Simulation summary

tetragonal yttrium nickel borocarbide (YNi2B2C) (I4/mmm), biaxially strained by +1.5% in the (110) plane by DFT-PBEsol => volume 10.8 Å³ per atom
InGa3P3As (P3m1) by DFT-r2SCAN => elastic Debye temperature 372.8 K
monoclinic LiAlBiNbO6 (Pm) by CHGNet 0.3.0 (machine-learned potential) (remark: doubtful: it relaxed to a cell whose proportions differ from the given one's by over 8%) => lowest optical phonon at the zone centre (negative if imaginary) 60.65 cm⁻¹
hexagonal Th-Au compound ThAu2 (P6/mmm), under 6 GPa pressure by AM05 => volume 20.8 Å³ per atom; vs experiment: ThAu2 (P6/mmm) at ambient pressure: volume 22.06 Å³/atom (diffraction)